Computed values

Task: estimate the Boltzmann equation in the hybrid HSE06 result for monoclinic Na2Ni3O6 (#12) (temperature: 300).
Answer: mean width of the phonons, as a share of their frequency, at 300 K by the Boltzmann equation in HSE06 1.07 % and share of the lattice thermal conductivity that is tunnelling between modes at 300 K by the Boltzmann equation in HSE06 3.54 %

Q: What does DFT-HSE06 give for tetragonal BLiO2 (#122)?
A: The computed band gap is 9.22 eV.
Measurements on BLiO2 (P21/c) find an optical gap of 7.56 eV (vacuum-UV transmission cutoff).

Task: estimate the Meep, on r²SCAN+rVV10 result for monoclinic Bi3SiTh4 (#13).
Answer: wire-grid extinction ratio at 193 nm 15.1 dB and wire-grid transmittance at 193 nm 32 %

Q: What does Boltzmann equation in r²SCAN give for triclinic AgFeO7V2 (#2)?
A: The share of the lattice thermal conductivity that is tunnelling between modes at 300 K by the Boltzmann equation in r2SCAN is 37.11 % and the mean width of the phonons, as a share of their frequency, at 300 K by the Boltzmann equation in r2SCAN is 4.62 %.

Task: estimate the the Boltzmann equation for a metal (on r²SCAN's electron-phonon coupling, with PBEsol's spin-orbit correction) result for ScTaC2 (R-3m).
Answer: mean free path of electrons at 300 K in r2SCAN, with any correction for spin-orbit coupling 14.2 nm, phonon-limited resistivity at 300 K in r2SCAN, with any correction for spin-orbit coupling 21.08 μΩ cm, resistivity at 300 K of a square wire 8 nm wide in r2SCAN, with any correction for spin-orbit coupling 55.0 μΩ cm, Drude lifetime of the electrons at 300 K in r2SCAN, with any correction for spin-orbit coupling 18.5 fs, ratio of the highest to the lowest resistivity by direction in r2SCAN, with any correction for spin-orbit coupling 1.03 and phonon-limited resistivity at 300 K along the best direction in r2SCAN, with any correction for spin-orbit coupling 20.85 μΩ cm

Q: What does DFT-r2SCAN give for tetragonal N2ScTi (#141)?
A: The volume is 10.3 Å³ per atom.

Q: What does r²SCAN+rVV10 give for the (103) surface plane of tetragonal Be2CuNi3 (#123) (no spin)?
A: The surface energy is 2.67 J/m².

Task: estimate the DFT-r2SCAN result for Y5GaSn2 (I4/mcm).
Answer: largest atomic moment 0.37 μB, magnetisation 0.15 T, size of the spin polarisation at Fermi level 52 % and lead of parallel spins over the best other order 16 meV per magnetic atom

Task: estimate the DFT-r2SCAN result for Zr2TcCo (Fm-3m).
Answer: volume 17.1 Å³ per atom

Task: estimate the DFT-r2SCAN result for TaNbO2N2 (P21).
Answer: static dielectric constant 27.6

Task: estimate the DFT-r2SCAN result for CsGdSiS4 (P212121).
Answer: bulk modulus 24 GPa

Task: estimate the DFT-r2SCAN result for hexagonal Fe3Sc2Si (#194).
Answer: width of the hyperbolic range of photon energy 0.00 eV, chroma C* 2, lightness L* 80, redness a* -1, yellowness b* 2 and share of sunlight that a flat surface absorbs 41 %